Simulation summary

We ran revPBE on cubic barium (Im3̄m, #229) (under 3 GPa pressure) and found that its average Fermi velocity is 4.332 10⁵ m/s, its unscreened plasma energy averaged over polarisation directions is 3.499 eV and its directionally averaged resistivity–mean free path product is 18.93 10⁻¹⁶ Ω m².

When rhombohedral cadmium chloride (R3̄m, #166) is calculated with HSE06 hybrid DFT, the theoretical bandgap energy is 4.88 eV. As measured, CdCl2 (R-3m) has a band gap of 6.4 eV (single crystal, near-normal-incidence reflectance).

When wurtzite aluminum antimonide (P6₃mc, #186) is calculated with PBEsol+D3(BJ), the theoretical bandgap energy is 1.06 eV. In the lab, AlSb (phase not stated) shows a band gap of 1.65 eV (77 K, indirect).

When tetragonal AlRuTi₂ (P4/mmm, #123) (in the unit cell of Ti₂RuCu) is calculated with DFT (PBEsol), the elastic constant C13 is 180.3 GPa, the elastic constant C33 is 239.3 GPa, the elastic constant C44 is 95.33 GPa, the unscreened plasma energy averaged over polarisation directions is 3.782 eV, the in-plane Drude plasma frequency is 4.099 eV and the intraband plasma energy for polarisation parallel to the c axis is 3.053 eV.

We ran mBJ on O3-sodium cobalt oxide (ε_biax = +0.5% in the (0001) plane) (remark: doubtful) and found that its direction-averaged hole mass mh (harmonic mean) is 3.640 m₀.

We ran HSE06@PBE on β-AgI (P63mc) and found that its theoretical bandgap energy is 2.45 eV. Measurements on it find a band gap of 2.8 eV.

When brucite (MgH₂O₂) (under 3 GPa pressure) is calculated with r2SCAN+D3(BJ), the volumetric change is -4.230 %.

We ran DFT (PBEsol) on Pb2SnS2Se (I4/mmm) (+1.5% biaxial strain in the (001) plane) and found that its elastic strain energy is 5.101 meV/atom and its avg. in-plane stress (+ = tension) is 2.093 GPa.

We ran DFT (PBEsol) on half-Heusler NiTiSb and found that its cell volume per atom is 16.9 Å^3/atom. In experiments on it, the volume is 16.92 Å³/atom (diffraction).

We ran DFT (PBEsol) on CaF2-type Ga₂Pt ([110]–[001] shear strain: +2.25%) and found that its mean NN distance is 2.557 Å, its minimum distance from Pt to its nearest neighbors is 2.557 Å and its maximum distance from Pt to its first-shell neighbors is 2.570 Å.

We ran DFT-LDA on rhombohedral indium (R3̄m, #166) (remark: doubtful) and found that its density of states N(E) averaged over approximately EF ± 0.4 eV is 0.430 states/eV per atom.

When cubic ordered Cd₀.₇₅Hg₀.₂₅S (P4̄3m, #215) is calculated with DFT (PBEsol), the polycrystalline shear modulus in the Voigt-Reuss-Hill approximation is 16.92 GPa, the Young's modulus (Voigt–Reuss–Hill average) is 46.50 GPa, the frequency of the highest optical mode at Γ in the computed cell is 284.1 cm-1, the ΔH_mix relative to HgS (F4̄3m) and CdS (F4̄3m) is 2.205 meV/atom, the isotropic Poisson ratio (VRH) is 0.374 and the isotropic aggregate VP is 3.900 km s⁻¹.